First-principles data

Crystal, Symmetry, Case, Theory, Remark, Result, measured
cubic Ra2ScPtO6, Fm-3m, "substitutional iridium on the platinum site, 1 in 4", PBEsol, -, maximum site-projected spin moment 0.992 Bohr magnetons, -
Mo2SSeTe2, -, "substitutional bismuth on the selenium site in a sheet, 1 in 6", PBEsol, doubtful, WF 5.0 eV, -
monoclinic FeCo4Ni2Pd, Pm, -, BEEF-vdW, -, total magnetic moment per atom 1.4 μ_B/atom, -
CaAuInGa, C2/m, "(100) surface, 5.2 Å film", HISS, -, average DOS within approximately ±0.2 eV of the Fermi level 0.432 states/eV per atom, -
Y7CoI12, R-3, "Lu substituting for Y (6-fold site), 7.14% Lu", HSE06, -, computed maximum bandgap in the neighbourhood of the Fermi energy 0.853 eV; computed E_LUMO − E_HOMO 0.853 eV, -
In4Al2N3AsP2, R3, -, r2SCAN, -, formation energy from the elements -0.2 eV/atom, -
trigonal Mg3Y3IrPt2, P31m, "neutral iridium self-interstitial, 27-atom cell, from the pure elements", r2SCAN+rVV10, -, formation enthalpy 1.9 eV, -
CdI2-type CoBr2, -, -, HSE06, -, computed bandgap 3.4 eV, "CoBr2 (P-3m1): band gap = 3.0 eV (film, 1 layer, scanning tunnelling spectroscopy)"
anti-ThCr2Si2-type La2BiO2, -, "substitutional chlorine on the oxygen site, 1 in 10", HSE06, -, substitution energy E_sub 3.1 eV, -
orthorhombic Sr2MgSb2, Cmc21, -, SOGGA, -, effective mass of electrons 0.26 m0, -
tetragonal Ca2Ir2GaSi, P4mm, "substitutional yttrium on the calcium site (8-fold site), 1 in 8", AM05, doubtful: it includes the strain energy of another functional's geometry, substitution energy E_sub -0.4 eV, -
HfTi4MoSi4, P4/m, -, r2SCAN, -, volume per atom 15 Å³ per atom, -
Rb2LiAs, Cmcm, -, HSE06, -, computed maximum bandgap in the neighbourhood of the Fermi energy 1.221 eV; computed E_LUMO − E_HOMO 1.221 eV, -
ScFe5, P6/mmm, -, r2SCAN, -, total magnetic moment per atom 1.9 μ_B/atom, -
rhombohedral CrB2 (11-20), R-3m, 7.2 Å film, PBEsol+DMFT, -, maximum dynamically screened moment of a d shell in the paramagnetic state 0.798 Bohr magnetons; max. d-shell μ_inst 2.070 Bohr magnetons; quasiparticle mass enhancement factor m*/m_b 1.580, -
tetragonal V5W2Cr (100), I4/mmm, 6.3 Å film, HSE06, -, WF 5.0 eV, -
orthorhombic ScTiCu4Al2, Fddd, "substitutional lutetium on the scandium site, 1 in 4", PBEsol, -, average DOS within approximately ±0.4 eV of the Fermi level 0.330 states/eV per atom, -
monoclinic Cd4ZnHgS6, Cm, -, HSE06, -, median energy of optical excitations 6.521 eV, -
monoclinic SbSeCl, P21/m, -, r2SCAN+D3(BJ), doubtful: it relaxed to a cell whose proportions differ from the given one's by over 8%, volume per atom 28 Å³ per atom, -
trigonal TiSi2NbC4, P3m1, "neutral vacant titanium site, 32-atom cell", PBEsol, -, average DOS within approximately ±0.4 eV of the Fermi level 0.329 states/eV per atom, -
tetragonal ZrPd14In, P4/mmm, -, MS-PBEl, -, average DOS within approximately ±0.4 eV of the Fermi level 1.054 states/eV per atom, -
orthorhombic Mn5FeCo6 (010), Cmmm, 6.0 Å film, r2SCAN, -, specific surface energy 2.4 J/m^2, -
orthorhombic Nb3MoRu (010), Cmcm, 16.1 Å film, optPBE-vdW, -, average DOS within approximately ±0.2 eV of the Fermi level 0.905 states/eV per atom, -
CsCl-type RhIn, -, "substitutional silicon on the indium site, 3.7% Si", HSE06, -, average DOS within approximately ±0.4 eV of the Fermi level 0.431 states/eV per atom, -